{"formula": "ruthenium platinum palladium silicide Ru3PtPd2Si3", "sg": "Pm", "case": "neutral ruthenium-on-silicon antisite (Ru_Si) (site 3 of 3), vs. pure elements, 36 atoms/cell", "xc": "PBEsol", "ΔE_f [eV]": 3.28}
{"formula": "platinum tin selenide PtSnSe", "sg": "Pca21", "case": "(100) facet, 9.4 Å slab", "xc": "optB88-vdW", "remark": "doubtful: it includes the strain energy of another functional's geometry", "surface energy σ [J/m^2]": 1.11}
{"formula": "vanadium oxide VO2", "sg": "Cmcm", "measured": "VO2 (P21/c): volume = 9.79 Å³/atom (diffraction)", "xc": "PBEsol", "V/N [Å3/atom]": 11.5}
{"formula": "barium tungsten oxide BaW4O12", "sg": "Im-3m", "case": "titanium dopant on a tungsten site (Ti_W), substituted fraction x = 1/8", "xc": "HSE06", "remark": "doubtful: it includes the strain energy of another functional's geometry", "energy of substitution [eV]": -2.49}
{"formula": "calcium gold bismuth selenide CaAuBiSe3", "sg": "P21/m", "case": "(100) facet, 15.1 Å slab", "xc": "PBEsol+D3", "remark": "doubtful: it includes the strain energy of another functional's geometry", "surface energy σ [J/m^2]": 0.78}
{"formula": "platinum silicide PtSi", "sg": "I4/mcm", "case": "(110) facet, 11.6 Å slab", "measured": "bulk PtSi (B31, Pnma): band gap = 0 eV (a metal, no gap)", "xc": "r2SCAN", "calculated energy gap [eV]": 0.00}
{"formula": "Ag2BInS4(100) slab", "sg": "I-4", "case": "5.5 Å slab", "xc": "HSE06", "surface energy σ [J/m^2]": 0.40}
{"formula": "Ni4Au2Sn7 intermetallic", "sg": "C2/m", "case": "(001) facet, 8.2 Å slab", "xc": "r2SCAN+rVV10", "electronic DOS in a window of about ±0.2 eV centered on the Fermi energy [states/eV per atom]": 0.576}